orthorhombic Pb3ZrTi2O9 in Pmm2, +1% biaxial strain in the (001) plane
functional: DFT-PBE
cell volume per atom: 14.2 Å3/atom

ScInAl2N4 in I-4, +2.4% uniaxial strain along [001]
functional: DFT (r2SCAN)
E_strain: 2.383 meV/atom
uniaxial stress (tension positive): 2.672 GPa

CdHgSe2 in Pmn21
functional: DFT-PBE
compression modulus: 44 GPa

MnBiSbSe4, nanosheet
functional: DFT-PBEsol
computed bandgap: 0.29 eV

alpha-CsCl in Pm-3m, +0.5% biaxial strain in the (111) plane
functional: DFT-PBEsol
computed minimum direct band gap: 5.226 eV
experimental value: unstrained CsCl (CsCl type, Pm-3m): band gap = 8.3 eV (mostly low-temperature values)

shandite Ni3Sn2S2
functional: DFT-PBE
mean density of states in a window of roughly ±0.2 eV centred on E_F: 0.520 states/eV per atom

monoclinic WReSe4 in P21/m, at 2 GPa
functional: PBE+D3(BJ)
computed bandgap: 0.00 eV

tetragonal Cd4GeS3Te2 in I4mm
functional: MACE-MPA-0 (machine-learned potential)
remark: without LO-TO splitting
highest phonon wavenumber at q = 0 (without LO–TO splitting): 292 1/cm

orthorhombic In2B2P3As in Pmm2, -1.5% biaxial strain in the (100) plane
functional: DFT-PBEsol
distance from indium to the furthest atom in its first coordination sphere: 2.538 Å
strain perpendicular to the (100) plane: 1.163 %

Ge2ZrTiO6 in I4mm
functional: DFT-PBE
formation energy per atom: -2.25 eV per atom

Li2BiAsF12 in P-1, +1.6% biaxial strain in the (001) plane, other dimensions held
functional: DFT-PBE
average nearest-neighbour interatomic distance: 1.916 Å
shortest As–neighbor distance in the first coordination shell: 1.768 Å
distance from arsenic to the furthest atom in its first coordination sphere: 1.770 Å

Cu2O in Pn-3m
functional: WC
compression modulus: 131 GPa
experimental value: bulk modulus = 111.96 GPa (298 K, adiabatic)

monoclinic InSc4AlSb6 in Cm
functional: PET-OMAD-S (machine-learned potential)
formation energy per atom: -0.27 eV per atom

2H-WTe2
functional: rev-vdW-DF2
wavenumber of the lowest-lying optical phonon at the Brillouin zone centre (negative if imaginary): 22.69 1/cm

cubic LiMgAs in F-43m, -0.75% uniaxial strain along [001]
functional: DFT-PBE
computed bandgap: 1.32 eV

tetragonal YTaO4 in P4/nbm
functional: SevenNet-l3i5 (machine-learned potential)
remark: without LO-TO splitting
highest phonon wavenumber at q = 0 (without LO–TO splitting): 767 1/cm
experimental value: YTaO4 (M fergusonite (monoclinic)): highest zone-centre phonon = 825 cm⁻¹ (Raman-active modes only, Raman spectroscopy)

hexagonal NaNbS2 in P63/mmc, +1.5% biaxial strain in the (10-10) plane
functional: DFT-PBE
wavenumber of the lowest-lying optical phonon at the Brillouin zone centre (negative if imaginary): 47.03 1/cm

Hg2AsCl in R3m
functional: DFT (LDA)
mean density of states in a window of roughly ±0.2 eV centred on E_F: 0.167 states/eV per atom

face-centered cubic Co
functional: LDA (VWN)
mean density of states in a window of roughly ±0.2 eV centred on E_F: 1.208 states/eV per atom
average v_F: 3.604 10⁵ m/s
spin polarization near E_F: -73.87 %
maximum atom-resolved spin moment: 1.665 μ_B
experimental value: Co (cubic close-packed (fcc), nanocrystalline, Fm-3m): ordered moment = 1.8 μB (film, 21.6 nm, for Co, 300 K, SQUID magnetometry)

Se in C2/m
functional: PBE+D4
cell volume per atom: 22.1 Å3/atom
experimental value: Se (P21/c): volume = 28.47 Å³/atom (173 K, diffraction)

Sn5ZnP2BiAs in Amm2
functional: DFT-PBE
remark: without LO-TO splitting
highest phonon wavenumber at q = 0 (without LO–TO splitting): 378 1/cm

tetragonal YScInN3 in I4mm
functional: MACE-MPA-0 (machine-learned potential)
wavenumber of the lowest-lying optical phonon at the Brillouin zone centre (negative if imaginary): 104.9 1/cm

cubic C in Fd-3m
functional: DFT-PBEsol
static relative permittivity: 5.9
experimental value: static permittivity = 5.5 (diamond, 298 K)

trigonal In2Ga2S3Se in P3m1, +0.5% biaxial strain in the (0001) plane
functional: PET-MAD-S 1.6+D3(BJ) (machine-learned potential)
E_strain: 0.432 meV/atom
average in-plane normal stress (+ tensile, − compressive): 0.560 GPa

monoclinic RuNiGeSi in P21/m, +4.5% biaxial strain in the (010) plane
functional: DFT-PBE
cell volume per atom: 14.4 Å3/atom

HfZrN2 in P-6m2, +1.6% biaxial strain in the (0001) plane, other dimensions held
functional: DFT-PBE
mean density of states in a window of roughly ±0.2 eV centred on E_F: 0.249 states/eV per atom

CdZnSSe in R3m
functional: RPBE
elastic stiffness coefficient c33: 88.29 GPa
elastic stiffness coefficient c44: 13.04 GPa

cubic perovskite KPbCl3
functional: revPBE+D3(BJ)
remark: doubtful: it includes the strain energy of another functional's geometry
formation energy per atom: -1.56 eV per atom

orthorhombic H2SeO4 in P212121
functional: rev-vdW-DF2
electron effective mass: 0.64 m0

pyrochlore Lu2Ti2O7 in Fd-3m
functional: SevenNet-0 (machine-learned potential)
cell volume per atom: 11.5 Å3/atom

trigonal TaWSSe3 in P3m1, -3.6% biaxial strain in the (11-20) plane
functional: rev-vdW-DF2
cell volume per atom: 19.7 Å3/atom

Sr3V2O7 in I4/mmm, on the lattice of Sr3Hf2O7
functional: DFT-PBE
net magnetic moment μ: 0.17 Bohr magnetons per atom